Computed values

Crystal, Symmetry, System, Method, Remark, Result, experiment
NaAg3SiSe4, "P-43m, #215", -, SCAN, -, average volume per atom 29.4 Å3/atom, -
Ag3Cd, "Pm-3m, #221", on the lattice of Ag3In, hybrid DFT (HSE06), -, softest optical mode frequency at q = 0 (negative if unstable) 95.76 cm⁻¹, -
rocksaline MgMoN2, -, +4.5% shear strain between [0001] and [11-20], DFT (r2SCAN), -, calculated bandgap energy 0.82 eV, -
L10 NiPt, -, -, rSCAN, -, density of states N(E) averaged over approximately EF ± 0.2 eV 1.119 states/eV per atom; mean Fermi velocity ⟨vF⟩ 3.960 10⁵ m/s; spin polarisation of the electronic states near the Fermi level -65.84 %; maximum local spin moment 0.905 μB, "Ni0.5Pt0.5 (alloy, Fm-3m): ordered moment 0.28 μB (for Ni, magnetic diffuse neutron scattering)"
In2Al4P3Sb3, "P3m1, #156", on the lattice of In2Ga4P3Sb3, hybrid DFT (HSE06), -, calculated bandgap energy 1.08 eV, -
Hf2VAu, "P4/mmm, #123", on the lattice of Ti2VAu, DFT (r2SCAN), -, density of states N(E) averaged over approximately EF ± 0.2 eV 0.870 states/eV per atom; mean Fermi velocity ⟨vF⟩ 3.919 10⁵ m/s; ħω_p (directional average) 5.508 eV; basal-plane Drude plasma energy ħω_p 5.729 eV; c-axis Drude plasma frequency 5.037 eV; direction-averaged ρλ 7.852 10⁻¹⁶ Ω m², -
Hf2GaSb3, "P-4m2, #115", at 1.5 GPa, WC, -, density of states N(E) averaged over approximately EF ± 0.2 eV 0.366 states/eV per atom, -
ZnIn4P4Se, "R3m, #160", -, hybrid DFT (HSE06), -, calculated bandgap energy 1.34 eV, -
ordered Ba0.5Ca0.5F2, "Cmcm, #63", -, RS-DDH, -, calculated minimum direct energy gap 10.77 eV, -
La2CoAg3Si4, C222, -, SevenNet-0 (machine-learned potential), not the ground state, vt (polycrystal) 2.228 km/s; Debye characteristic temperature from elastic data 278.8 K, -
Sc4Zn3AgSn4, "Imm2, #44", -, r²SCAN+D3(BJ), -, density of states N(E) averaged over approximately EF ± 0.4 eV 0.393 states/eV per atom, -
HgSnZn2Te4, "C2/m, #12", -, DFT (r2SCAN), -, mass density 7.484 g/cc; mean nearest-neighbour distance 2.876 Å; unit-cell edge length a 14.14 Å; b-axis lattice constant 4.210 Å; c-axis length 7.271 Å; conventional unit-cell parameter β 100.0 degrees, -
γ-Mg2SiO4, -, +2% biaxial strain in the (110) plane, CAM-B3LYP, -, calculated minimum direct energy gap 10.00 eV, "unstrained Mg2SiO4 (forsterite, Pnma): band gap 8.7 eV (300 K, normal-incidence specular reflectance)"
SrPdSn3, "Fmm2, #42", -, optB86b-vdW, -, density of states N(E) averaged over approximately EF ± 0.4 eV 0.350 states/eV per atom, -
AgHg2BSe4, "I-4, #82", +0.8% biaxial strain in the (001) plane, optPBE-vdW, without LO-TO splitting, maximum zone-center phonon frequency (no LO-TO splitting) 496 cm⁻¹, -
ScGe2SbS5, "Cm, #8", -, DFT-PBEsol, -, ω_max(Γ) of the simulation cell 288.5 cm⁻¹, -
Fr3Cs3H2Cl4, "C2/m, #12", -, DFT-PBEsol, -, ΔEf -1.36 eV atom⁻¹, -
Cs2KCoH6, "Fm-3m, #225", -, DFT (r2SCAN), -, ΔEf -0.28 eV atom⁻¹, -
Ta2NbN3, "P-62c, #190", -, PET-OMat-S (machine-learned potential), -, average volume per atom 11.6 Å3/atom, -
SrSnBr4, P2/m, -, DFT (LDA), -, average volume per atom 31.4 Å3/atom, -
BaMn2PbGe, "Cmcm, #63", -, MACE-MPA-0 (machine-learned potential), not the ground state; doubtful: the cell and its end members may not have kept one structure, excess enthalpy over a mechanical mixture of I4/mmm BaMn2Ge2 and I4/mmm BaMn2Pb2 -9.996 meV atom⁻¹, -
CaCoS2O8, "C2/m, #12", -, PBEsol+DMFT, -, largest long-lived d-shell local moment in the paramagnetic state 2.886 μB; maximum instantaneous local moment of a d shell 2.907 μB, -
ordered Sn0.25Ge0.625Si0.125, "P3m1, #156", -, HSEsol, -, average volume per atom 24.8 Å3/atom, -
ordered In0.75Al0.25P0.75As0.25, "Pmm2, #25", -, vdW-DF3-opt1, -, average volume per atom 24.9 Å3/atom, -
Sr2CuO4, "I4/mmm, #139", -, optB86b-vdW, -, calculated bandgap energy 0.00 eV, -
MgTiF6, "R-3, #148", -, HSEsol, -, calculated minimum direct energy gap 6.975 eV, -
ScZr3O, "Pm-3m, #221", -, hybrid DFT (HSE06), -, average volume per atom 18.8 Å3/atom, -
Cu2P, Fm-3m, -, SG4, -, ΔEf -0.12 eV atom⁻¹, -
Y3PdAl5, "P-62m, #189", -, DFT-PBEsol, -, softest optical mode frequency at q = 0 (negative if unstable) 119.0 cm⁻¹; basal-plane resistivity due to electron-phonon scattering at 300 K 24.20 uOhm cm; c-axis ρe-ph at 300 K 25.15 uOhm cm; electron-phonon mass enhancement parameter λ 0.194; mean free path of electrons at 300 K 10.98 nm, -
K3VSe4, I-43m, -, DFT (LDA), -, electron effective mass 0.87 m₀, -
Ag2ScInS4, "I-4, #82", +2.4% shear strain between [001] and [100], DFT-PBEsol, -, strain energy 0.643 meV atom⁻¹; shear stress σs 0.367 GPa, -
ordered In0.5Al0.5P, "I-42d, #122", -3% biaxial strain in the (001) plane, hybrid DFT (HSE06), -, softest optical mode frequency at q = 0 (negative if unstable) 83.02 cm⁻¹, -